crystal & space group & case & functional & remark & result & experiment \\
\hline
GaBN2 & P-6m2 & - & LDA & - & lowest q = 0 optical phonon frequency ν_opt (minus sign if imaginary) -231.8 cm^-1 & - \\
hafnium titanium vanadium oxide HfTiV2O8 & Pm & (010) biaxial strain, ε = +2.4% & PET-OMat-S (machine-learned potential) & - & mean atomic volume 18 Å3/atom & - \\
barium tungsten oxide Ba3WO6 & Fm-3m & - & PBEsol & - & mean atomic volume 17 Å3/atom & - \\
tungsten molybdenum telluride WMoTe4 & Pm & sheared by +1.5% between the [010] and [001] axes & rVV10 & - & mean distance to the closest neighbouring atom 2.784 Å; shortest Mo–X distance (X in the first shell) 2.739 Å; maximum first-shell bond length around molybdenum 2.907 Å & - \\
SnSb2Se2Te2 & - & nanosheet, uniaxial ε = +3.2% along the shortest lattice translation & r2SCAN & doubtful & electron affinity 4.5 eV & - \\
barium hafnium titanium oxide Ba2HfTiO6 & Fm-3m & - & SevenNet-l3i5 (machine-learned potential) & - & mean atomic volume 14 Å3/atom & - \\
lutetium aluminum oxide LuAl3O6 & R3 & - & MACE-MPA-0 (machine-learned potential) & - & G_Hill 101.2 GPa; Young's modulus (Voigt–Reuss–Hill average) 258.2 GPa; C11 368.9 GPa; C12 161.2 GPa; C13 97.54 GPa; C33 303.0 GPa & - \\
half-Heusler SnAuSc & F-43m & under uniaxial strain of +1.5% in the [001] direction & r2SCAN & - & lowest q = 0 optical phonon frequency ν_opt (minus sign if imaginary) 148.0 cm^-1 & - \\
copper cobalt aluminum oxide CuCo2AlO4 & C2/m & - & r2SCAN & doubtful: it includes the strain energy of another functional's geometry & heat of formation -1.3 eV per atom & - \\
ZrGe2SiO8 & Cmmm & (001) biaxial strain, ε = -1.6% & PBEsol & - & calculated energy gap 2.2 eV & - \\
wurtzite LiBr & P6_3mc & - & vdW-DF-cx & without LO-TO splitting & highest Γ-point phonon frequency 344 cm^-1 & LiBr (Fm-3m): highest zone-centre phonon 170 cm⁻¹ (film, far-infrared transmission) \\
LaCu2InO4 & C2/m & -2% biaxial strain in the (001) plane & SevenNet-0 (machine-learned potential) & without LO-TO splitting & highest Γ-point phonon frequency 674 cm^-1 & - \\